PET-OMat-S (machine-learned potential) predicts that monoclinic Ga₄Al₄N₇As (space group #8) has a frequency of the lowest Γ-point optical mode (negative values denote imaginary frequencies) of 83.57 cm-1. HSEsol predicts that tetragonal YAgTe₂ (space group #113) has a calculated minimum direct band gap of 1.483 eV. GFN1-xTB (tight binding) gives hexagonal NbMoS₂Se₂ (space group #187) a cell volume per atom of 18 Å³ per atom. DFT-PBEsol predicts that orthorhombic YAl₃N₄ (space group #65) (+3% biaxial strain in the (001) plane, other dimensions held) has a calculated E_g of 1.7 eV. DFT (r2SCAN) gives NaCoSi2O6 (space group C2/c) a maximum atom-resolved spin moment of 3.080 Bohr magnetons. DFT-PBEsol gives In3AlP2As2 (space group Pmm2) (Pm order) a cell volume per atom of 25 Å³ per atom. DFT (r2SCAN) predicts that trigonal Ba₂CaSn₃O₉ (space group #164) (on the lattice of Ba2CaTi3O9) (remark: doubtful) has a reciprocal of the direction-averaged inverse hole effective mass of 0.982 m0. DFT-PBE gives K3Cl2Br (space group P-3m1) (+2% biaxial strain in the (0001) plane) a cell volume per atom of 30 Å³ per atom. rev-vdW-DF2 predicts that trigonal SnTi₂CGe₂ (space group #156) (on the lattice of SnSi2CGe2) has a density of states N(E) averaged over approximately E_F ± 0.2 eV of 0.588 states/eV per atom. DFT (r2SCAN) predicts that In2GaAlS6 (space group P-6m2) has an a-axis lattice constant of 3.953 Å, a cell length c of 15.44 Å, a density of 4.120 g cm⁻³, an average nearest-neighbour interatomic distance of 2.442 Å, a smallest first-neighbour distance of aluminum of 2.283 Å and a distance from aluminum to the furthest atom in its first coordination sphere of 2.461 Å. PBE0 predicts that orthorhombic LiCuO (space group #63) has a calculated minimum direct band gap of 3.322 eV. DFT-PBEsol predicts that CaMg2Bi2 (space group P-3m1) (-1.5% uniaxial strain along [0001]) (remark: doubtful) has an effective mass of electrons of 0.28 m0. PBE0@PBE predicts that hexagonal WMoO₆ (space group #191) has a calculated minimum direct band gap of 2.475 eV. DFT-PBE predicts that WMn (space group R-3m) (remark: not the ground state) has a density of 13.97 g cm⁻³, an average nearest-neighbour interatomic distance of 2.650 Å, an a-axis lattice constant of 2.790 Å, a cell length c of 12.63 Å and a minimum W–neighbor distance d_min of 2.650 Å. PET-OMAD-S (machine-learned potential) predicts that Ti (space group Fm-3m) has a cell volume per atom of 17 Å³ per atom. In experiments on Ti (P63/mmc), the volume is 17.66 Å³/atom (diffraction). DFT (LDA) gives hexagonal WMoTe₄ (space group #187) an effective mass of electrons of 0.46 m0.